First-principles data

r²SCAN run on Au₃Ag₂Sn₂(110) (C2/m, monoclinic), thickness t = 7.6 Å (remark: doubtful: the cells may differ in a second way, such as a distortion that only some of them made, so their differences needn't come from the stated change) finished: work function = 4.45 eV
PBEsol run on Hf₂FeIr (P4/mmm, tetragonal), neutral Fe on the Ir site, 32-atom cell, chemical potentials of the pure elements finished: defect formation enthalpy ΔH_f = 1.18 eV
r²SCAN run on Pt₅Zn₄Ga (P4/mmm, tetragonal) finished: N(E) within ~0.2 eV of E_F = 0.219 states/eV per atom
LDA run on Ba₂IrCuS₅O (Cm, monoclinic) (remark: doubtful) finished: N(E) within ~0.4 eV of E_F = 0.514 states/eV per atom
N12 run on Ag₃Cu, film, in (110) orientation,, t_film ≈ 8 Å, surface ∥ parent {100}_cubic (remark: doubtful) finished: N(E) within ~0.2 eV of E_F = 0.354 states/eV per atom
BEEF-vdW run on SnZrCl₆ (R3̄, rhombohedral), Ag on the Sn site, site fraction 1/4 finished: ΔE_sub = 2.58 eV
r²SCAN run on SrCaIr₂Si₂ (P4mm, tetragonal) finished: N(E) within ~0.4 eV of E_F = 0.442 states/eV per atom
HSE06 run on Ti₄Ga₅Sn (P4/m, tetragonal) (remark: doubtful: it includes the strain energy of another functional's geometry) finished: formation energy per atom = -0.47 eV/atom
HSE06 run on ordered ZnS₀.₁₂₅Te₀.₈₇₅ (R3m, rhombohedral), neutral Te vacancy defect (site 5 of 7), 48-site supercell (remark: doubtful: the cells may differ in a second way, such as a distortion that only some of them made, so their differences needn't come from the stated change) finished: average outward breathing displacement of the defect's nearest neighbours = -0.364 Å, max. displacement of host atoms = 0.855 Å
rVV10 run on Co₃Zn₂Ge₂(0001) (R3̄m, rhombohedral), thickness t = 19.3 Å finished: work function = 4.44 eV
PBEsol run on Cu4Al (C2/m) finished: unit-cell edge length a = 4.537 Å, cell length b = 2.616 Å, lattice constant c = 10.31 Å, crystal density = 7.714 g/cm³, ⟨d_NN⟩ = 2.527 Å, Cu–neighbour distance averaged over the 12 closest atoms = 2.575 Å
r2SCAN+rVV10 run on CuAlSe2 (R3m), (11-20) surface, 9.9 Å film finished: calculated band gap = 0.64 eV [experiment: bulk CuAlSe2 (chalcopyrite, I-42d): band gap 2.67 eV]
r2SCAN+D3(BJ) run on Sb4STe5 (C2/m), sheet, 2 layers finished: electron affinity (EA) = 4.30 eV
SevenNet-0 (machine-learned potential) run on La3YTe4O4 (C2) finished: V/N = 23.3 Å3/atom
PBEsol run on ordered Ta₀.₅Nb₀.₅W₂(101̄0) (P3̄m1, trigonal), thickness t = 11.7 Å (remark: doubtful) finished: N(E) within ~0.2 eV of E_F = 0.688 states/eV per atom
r2SCAN+rVV10 run on Rb₅CoTeO₂ (P4/mmm, tetragonal), Cs on the Rb site (10-fold site), site fraction 1/20 finished: M_tot per cell = 8 μB, largest local magnetic moment (spin contribution) = 1.769 μB
LDA run on CsPdBr₃ (C2/c, monoclinic) finished: calculated smallest valence-to-conduction band gap at the same k-point = 0.779 eV
mBEEF run on Cr₃N(112̄0) (P6₃22, hexagonal), thickness t = 11.5 Å finished: work function = 3.59 eV
LDA run on ordered In₀.₆Ga₀.₄P (C2, monoclinic) finished: calculated smallest valence-to-conduction band gap at the same k-point = 0.723 eV
HSE06 run on Mg₂PtGaO₆ (R3, rhombohedral), neutral Mg vacancy defect (site 1 of 2), 40-atom cell, chemical potentials of the pure elements (remark: doubtful: it includes the strain energy of another functional's geometry) finished: defect formation enthalpy ΔH_f = 9.00 eV
RS-DDH run on β-TeO₃, vanadium on the Te site, site fraction 1/8 (remark: doubtful: the run may have ended in a false, metastable or unconverged electronic or spin state) finished: calculated width of the largest electronic gap close to E_F = 2.712 eV, calculated HOMO-LUMO gap = 0.000 eV [experiment: undoped TeO3 (VF3-type rhombohedral (phase I, beta-TeO3), R-3c): band gap 3.25 eV (powder)]
mBEEF run on MgCdZn₂S₄ (I4̄2m, tetragonal), Cl on the S site, site fraction 1/20 finished: calculated width of the largest electronic gap close to E_F = 2.823 eV, calculated HOMO-LUMO gap = 0.000 eV
r²SCAN run on K₂AgAs (Cmcm, orthorhombic), Mn on the Ag site, 12.5% Mn substitution finished: M_tot per cell = 4 μB, largest local magnetic moment (spin contribution) = 3.893 μB
r²SCAN run on olivine CoPO₄, As on the P site, 25% As substitution (remark: not the ground state) finished: M_tot per cell = 16 μB, largest local magnetic moment (spin contribution) = 3.037 μB